First-principles data

| crystal | symmetry | system | functional | remark | result | experiment |
|---|---|---|---|---|---|---|
| Ca3ZnO | Pm-3m | - | SCAN | - | volume per atom 22.1 Å³ per atom | - |
| Mg2Li2RbCsO4 | Cm | - | r²SCAN | - | formation enthalpy -2.08 eV per atom | - |
| CsRb2AuF4 | Imm2 | - | HSE | - | calculated lowest direct band-gap energy E_dir 2.748 eV | - |
| LuLiSi2O6 | R-3 | - | r²SCAN | - | formation enthalpy -2.98 eV per atom | - |
| ZrAuAl2 | P4/mmm | - | LAK | - | formation enthalpy -0.54 eV per atom | - |
| CuPdAsO | P4/nmm | - | GGA-PBEsol | without LO-TO splitting | top zone-centre optical mode 516 cm^-1 | - |
| intermetallic Mg2ScCu | I4/mmm | - | r²SCAN | - | basal-plane resistivity due to electron-phonon scattering at 300 K 20.18 μΩ·cm; phonon-induced electrical resistivity in the c direction at 300 K 20.78 μΩ·cm; total EPC strength λ 0.395; average distance an electron travels between collisions at 300 K 6.231 nm | - |
| intermetallic SrAgIn | Imm2 | - | GGA-PBEsol | - | density of states within about 0.4 eV of the Fermi energy 0.553 states/eV per atom | - |
| Cr2S3Se | P3m1 | pressurized to 4 GPa | PET-MAD-S 1.6+D3(BJ) (machine-learned potential) | - | volume per atom 15.5 Å³ per atom | - |
| In4Ga2AsP3Sb2 | P1 | - | r²SCAN | - | calculated VBM–CBM gap 0.22 eV | - |
| intermetallic YSc2 | R-3m | - | optB86b-vdW | - | density of states within about 0.2 eV of the Fermi energy 1.675 states/eV per atom; mean carrier speed at the Fermi energy 2.161 10⁵ m/s | - |
| Nb3Au2 | I4/mmm | - | r2SCAN+SOC | - | volume per atom 17.6 Å³ per atom | volume 17.34 Å³/atom (diffraction) |
| In3Ga2AsBi4 | R3m | - | r2SCAN+rVV10 | - | formation enthalpy -0.05 eV per atom | - |
| BeZnSe2 | P-4m2 | +1% uniaxial strain along [001] | LDA+SOC | - | calculated lowest direct band-gap energy E_dir 2.001 eV | - |
| InAlPAs | Pmm2 | +3% biaxial strain in the (001) plane, other dimensions held | PET-OMAD-S (machine-learned potential) | - | total energy per atom referenced to zero strain 18.74 meV/atom; ⟨σ∥⟩ (tension positive) 3.923 GPa | - |
| SiC | P3m1 | biaxial ε∥ = +3%, (11-20) plane | BEEF-vdW | - | min. optical phonon freq. at Γ (imag. as negative) 162.8 cm^-1 | - |